DFT results

Compound	Space group	System	measured	Method	Result
SiGe	P3m1	+2.4% uniaxial strain along [11-20]	-	GFN1-xTB (tight binding)	lowest zone-center optical phonon frequency (negative if imaginary) 47.79 cm-1
TiMoSi$_{2}$	P2$_{1}$/m	uniaxial strain ∥ [001]: -2.4%	-	DFT-PBEsol	calculated bandgap 0.0 eV
AgAuCu2Sn4	P3m1	-	-	DFT-PBE	enthalpy of formation -0.1 eV/atom
ilmenite-type MnGeO$_{3}$	R$\bar{3}$	uniaxial strain ∥ [0001]: +1%	-	DFT-PBE	calculated bandgap 1.2 eV
Mn3CuAu2Sn2	Amm2	+2% uniaxial strain along [100]	-	PET-OMat-S (machine-learned potential)	strain-induced change in total energy 1.764 meV per atom; uniaxial normal stress (compression negative) 1.663 GPa
Er$_{2}$V$_{9}$Co$_{3}$	Cmcm	-	-	DFT-PBE	enthalpy of formation 0.0 eV/atom
ordered MnSe$_{0.5}$Te$_{0.5}$	P2/m	[001] axis strained by +3%, remaining dimensions unchanged	-	rSCAN	largest local spin magnetic moment μ$_{spin}$ 4.297 μB
Ag2CO3	P21/m	-1.6% uniaxial strain along [010]	-	WC	average electron effective mass 0.80 mₑ
In₂AlBi₃	P3m1, No. 156	-	-	DFT-PBE	volume 38 Å^3/atom
vacancy-ordered double perovskite Cs$_{2}$SnCl$_{6}$	Fm$\bar{3}$m	-	optical gap 4.4 eV (cubic vacancy-ordered perovskite, powder, optical absorption)	HSE03	calculated bandgap 3.7 eV
Ge$_{5}$Si$_{7}$	P3m1	-	-	hybrid DFT (HSE06)	calculated minimum direct band gap 1.133 eV
alpha-SnO	P4/nmm	-1.6% biaxial strain in the (001) plane	unstrained SnO (tetragonal, P4/nmm): a = 3.77 Å, density 6.446 g/cm³ (273 K)	PBE+D3(BJ)	a-axis length 3.776 angstrom; lattice constant c 4.796 angstrom; ρ$_{calc}$ 6.542 g/cm³; mean nearest-neighbor separation 2.228 angstrom; d$_{min}$(Sn–first shell) 2.228 angstrom; d$_{max}$ from Sn to its first coordination shell 2.228 angstrom